{"compound": "Cr-Pd-Cu compound CrPd3Cu3", "space_group": "P6_3/m", "system": "(0001) slab, 4.4 Å film", "method": "r2SCAN", "remark": "not the ground state", "surface energy [J/m²]": 1.46}
{"compound": "MgV2ZrO6 (magnesium vanadium zirconium oxide)", "space_group": "R3", "system": "neutral O-site vacancy (site 2 of 2), 40-atom cell", "method": "HSE06", "theoretical gap between filled and empty levels [eV]": 1.029, "net spin moment of the cell [μB]": 16, "largest spin moment on one atom [μB]": 1.756}
{"compound": "güggenite (Cu2MgO3)", "system": "substitutional Sb impurity at the Mg site, 1 in 8", "method": "LDA", "density of states within about 0.4 eV of the Fermi level [states/eV per atom]": 0.425}
{"compound": "RbCsBr2F2", "space_group": "I4mm", "system": "(100) slab, 6.2 Å film", "method": "r²SCAN+D3(BJ)", "surface energy [J/m²]": 0.38}
{"compound": "GaIn3Se3S", "space_group": "Pmc2_1", "system": "2D slab, 2 layers", "method": "HISS", "remark": "doubtful", "electron affinity [eV]": 4.26}
{"compound": "CaMnNiP2 (calcium manganese nickel phosphide)", "space_group": "I-4m2", "system": "(100) slab, 3.8 Å film", "method": "LDA", "surface energy [J/m²]": 1.80}
{"compound": "Hf2CN", "space_group": "P4/nmm", "system": "(110) slab, 6.8 Å film", "method": "MACE-MPA-0 (machine-learned potential)", "surface energy [J/m²]": 1.77}
{"compound": "Rh-Sn compound Rh3Sn", "space_group": "I4/mmm", "system": "(100) slab, 4.0 Å film", "method": "r2SCAN", "work function [eV]": 4.71}
{"compound": "ScFeCo2C (scandium iron cobalt carbide)", "space_group": "P4/mmm", "system": "substitutional Ni impurity at the Co site, 1 in 12", "method": "HISS", "density of states within about 0.4 eV of the Fermi level [states/eV per atom]": 0.145, "spin polarisation near the Fermi level [%]": -6.18, "net spin moment of the cell [μB]": 29.8, "largest spin moment on one atom [μB]": 2.561}
{"compound": "NaScIn2Cl6 (sodium scandium indium chloride)", "space_group": "R3", "method": "r2SCAN", "lattice constant a [Å]": 7.339, "lattice constant c [Å]": 17.62}
{"compound": "MoSSe", "space_group": "P3m1", "system": "substitutional Bi impurity at the Se site (site 3 of 3), 1 in 12", "method": "RS-DDH", "remark": "doubtful: the k-mesh, or the interpolation on it, may be too coarse", "net spin moment of the cell [μB]": 0.500, "largest spin moment on one atom [μB]": 0.101}
{"compound": "K2As3 (potassium arsenide)", "space_group": "Fmmm", "method": "HSE06", "theoretical widest gap near the Fermi level [eV]": 0.889, "theoretical gap between filled and empty levels [eV]": 0.889}
{"compound": "Ti2AgAl3", "space_group": "P3m1", "system": "(11-20) surface, 7.3 Å film", "method": "HSE12s", "density of states within about 0.2 eV of the Fermi level [states/eV per atom]": 0.525}
{"compound": "HoTiGe (holmium titanium germanide)", "space_group": "P4/nmm", "method": "PBEsol+SOC", "density of states within about 0.2 eV of the Fermi level [states/eV per atom]": 1.885, "largest spin moment on one atom [μB]": 3.489, "largest orbital moment on one atom, in size [μB]": 3.654, "lab value": "ordered moment = 10 μB (for Ho, at 2 K, by neutron diffraction, on a powder)"}
{"compound": "Zr-Rh-Ni-Ga compound Zr3Rh2NiGa3", "space_group": "P-62m", "system": "(10-10) slab, 6.2 Å film", "method": "r2SCAN", "mean distance to the nearest neighbour [Å]": 2.574, "distance between the film's outermost nuclei [Å]": 4.518, "shortest distance between two atoms [Å]": 2.453}
{"compound": "Lu2PdPtSi2 (lutetium palladium platinum silicide)", "space_group": "Pc", "method": "r2SCAN", "volume [Å³ per atom]": 19.2}